Calculated properties

Nb2B3 [Imm2] was studied in DFT-PBEsol, where its E_f equals -0.60 eV atom⁻¹. Within DFT-r2SCAN, Hf2TiRh3Ni2B [Amm2] is found to have an E_f of -0.79 eV atom⁻¹. Within DFT-r2SCAN, orthorhombic Mg6CuAl intermetallic [Amm2] is found to have an E_f of 0.05 eV atom⁻¹. Within PET-OMat-S (machine-learned potential), orthorhombic gallium aluminum phosphide (GaAlP2) [Pmm2] is found to have an E_f of -0.53 eV atom⁻¹. Within PET-OMat-S (machine-learned potential), CaMgRh2Ge2 [P-3m1] is found to have an E_f of -0.67 eV atom⁻¹. Within TPSS, hexagonal dimagnesium silicide [P-62m] (remark: doubtful: it includes the strain energy of another functional's geometry) is found to have an E_f of -0.13 eV atom⁻¹. Experiment gives Mg2Si (Fm-3m) a formation enthalpy of -67 kJ/mol. Within r2SCAN+rVV10, rhombohedral Sn2GaSbS5 [R3m] (remark: doubtful: it relaxed to a cell whose proportions differ from the given one's by over 8%) is found to have an E_f of -0.48 eV atom⁻¹. Within DFT-HSE06, rhombohedral nickel cobalt oxide (NiCoO2) [R-3m] is found to have an E_f of -1.16 eV atom⁻¹. orthorhombic iron cobalt aluminum silicide (Fe5CoAl3Si3) [Imm2] was studied in TM (remark: doubtful: it includes the strain energy of another functional's geometry), where its E_f equals -0.58 eV atom⁻¹. Within PET-OMat-S (machine-learned potential), orthorhombic barium indium gallium silicide (Ba4In3Ga3Si2) [Imm2] is found to have an E_f of -0.38 eV atom⁻¹. Within optB86b-vdW, trigonal HfPt2S4Se2 [P-3m1] is found to have an E_f of -0.86 eV atom⁻¹. Within SevenNet-0 (machine-learned potential), tetragonal Gd2YAg2Al intermetallic [I4mm] is found to have an E_f of -0.36 eV atom⁻¹.